DFT results

Compound & Symmetry & System & expt. & Functional & Remark & Atomic volume [Å³/atom] \\
\hline
hexagonal GaP & - & - & GaP (F-43m): volume 20.24 Å³/atom (diffraction) & GFN1-xTB (tight binding) & - & 22.5 \\
LaLuAl2O6 & Pmma & Pmma order with 33% unlike pairs & - & MACE-MPA-0 (machine-learned potential) & - & 10.7 \\
La2CuO4 & Cmce & - & volume 13.58 Å³/atom (diffraction) & SevenNet-l3i5 (machine-learned potential) & - & 14.0 \\
ZrHf$_3$N$_4$ & C2/m, No. 12 & - & - & PET-OMat-S (machine-learned potential) & - & 11.8 \\
Ti$_2$SiO$_6$ & C2, No. 5 & -3% uniaxial strain along [001] & - & MACE-MPA-0 (machine-learned potential) & - & 16.9 \\
Cd$_2$Hg$_2$Cl$_3$I$_5$ & Pmm2, No. 25 & +2% biaxial strain in the (001) plane & - & PET-OMAD-S+D3(BJ) (machine-learned potential) & doubtful: it relaxed to a cell whose proportions differ from the given one's by over 8% & 32.0 \\
Mn6SiGeC2 & P4/mmm & - & - & DFT-PBE & - & 10.7 \\
TaNbC$_2$ & R-3m, No. 166 & - & - & DFT-PBE & - & 11.2 \\